crystal & symmetry & system & functional & result & expt. \\
\hline
tetragonal ZnSn$_3$O$_4$ & P4/mmm, tetragonal & - & DFT-PBE & average volume per atom 18.1 A^3/atom & - \\
orthorhombic NbMnB$_4$ & Pmmm, orthorhombic & - & DFT-PBEsol & magnetic moment per atom 0.00 μB/atom & - \\
hexagonal tantalum phosphide & P6$_3$/mmc, hexagonal & - & DFT-PBE & density ρ 11.08 g/cm3; average nearest-neighbour interatomic distance 2.543 Å; a 3.299 Å; c lattice constant 6.738 Å; average of the 6 shortest interatomic distances from the P site 2.543 Å & TaP (I41md): density 11.1 g/cm³ (given as specific gravity) \\
trigonal Tl$_2$LiInCl$_6$ & P$\bar{3}$m1, trigonal & +1% uniaxial strain along [0001] & DFT-PBE & a 7.226 Å; c lattice constant 6.436 Å; density ρ 4.241 g/cm3; average nearest-neighbour interatomic distance 2.708 Å; minimum first-shell distance around In 2.542 Å; largest In–ligand distance in the first coordination shell 2.542 Å & - \\
fluorite CdF2 & Fm-3m & - & DFT-PBE & density ρ 6.033 g/cm3; average nearest-neighbour interatomic distance 2.378 Å; a 5.491 Å; average of the 8 shortest interatomic distances from the Cd site 2.378 Å & density 6.33 g/cm³ (298 K), a = 5.388 Å \\
cubic mercury(II) phosphide & Pn$\bar{3}$m, cubic & - & optB86b-vdW & mean density of states in a window of roughly ±0.2 eV centred on E$_F$ 0.383 states/eV per atom & - \\
SnC3 & P-4m2 & - & DFT-PBE & enthalpy of formation 1.45 eV atom⁻¹ & - \\
Th2PtAu3 & P-6m2 & - & MACE-MPA-0 (machine-learned potential) & lowest zone-center optical phonon frequency (negative if imaginary) 37.81 cm-1 & - \\
Ti2SSe3 & P-3m1 & P-3m1 order with 25% unlike pairs & vdW-DF-C09 & mean density of states in a window of roughly ±0.4 eV centred on E$_F$ 0.300 states/eV per atom; energy relative to the ordered P3m1 structure 0.108 meV atom⁻¹ & - \\
Cd3SSe2 & I-4m2 & - & AM05 & calculated E$_g$ 0.65 eV & - \\
MnFeCoNi5 & Pmm2 & +1% biaxial strain in the (001) plane & DFT-PBEsol & largest Mn–ligand distance in the first coordination shell 2.503 Å; out-of-plane strain ε$_⊥$ for the (001) orientation -1.203 % & - \\
Fe2MnNi & P2/m & - & DFT (LDA) & calculated E$_g$ 0.00 eV & - \\